Calculations on HgInAsSe (R3m) with PET-OMat-S (machine-learned potential) (remark: without LO-TO splitting) yield an ω_max(Γ) of 201 1/cm. Calculations on TaCoGe2 (P4/nmm) with HSE06 (remark: without LO-TO splitting) yield an ω_max(Γ) of 332 1/cm. Calculations on Hg2GaBi5 (Cm) with PET-OMat-S (machine-learned potential) (remark: without LO-TO splitting) yield an ω_max(Γ) of 133 1/cm. With CHGNet 0.3.0 (machine-learned potential), we obtain for OsBi6O12 (R-3) (remark: without LO-TO splitting) an ω_max(Γ) of 638 1/cm. With PBEsol, we obtain for Sr4CaO5 (I4/m) (remark: without LO-TO splitting) an ω_max(Γ) of 370 1/cm. With SevenNet-l3i5+D3(BJ) (machine-learned potential), we obtain for Y2ZnSnO6 (C2/m) (remark: without LO-TO splitting) an ω_max(Γ) of 638 1/cm. With PBEsol, we obtain for Ba2I3Br (P-3m1) (remark: without LO-TO splitting) an ω_max(Γ) of 119 1/cm. With MACE-MPA-0 (machine-learned potential), we obtain for SnGeSe4 (P-42c) (remark: without LO-TO splitting) an ω_max(Γ) of 258 1/cm. Calculations on Fe3Co4Ni5 (Pmm2) with PET-OMat-S (machine-learned potential) (remark: without LO-TO splitting) yield an ω_max(Γ) of 276 1/cm. With CHGNet 0.3.0 (machine-learned potential), we obtain for Ba3Mn2O3S4 (P63) (remark: without LO-TO splitting) an ω_max(Γ) of 602 1/cm. Calculations on TiAuNiGa (F-43m) with PET-OMat-S (machine-learned potential) (remark: without LO-TO splitting) yield an ω_max(Γ) of 195 1/cm. With r2SCAN+D3(BJ), we obtain for CO2 (P42/mnm) (at 2 GPa) (remark: without LO-TO splitting) an ω_max(Γ) of 2375 1/cm. As measured, CO2 (alpha-CO2 (cubic), Pa-3) has a highest zone-centre phonon of 2344 cm⁻¹ (film, 65 K, infrared transmission spectroscopy).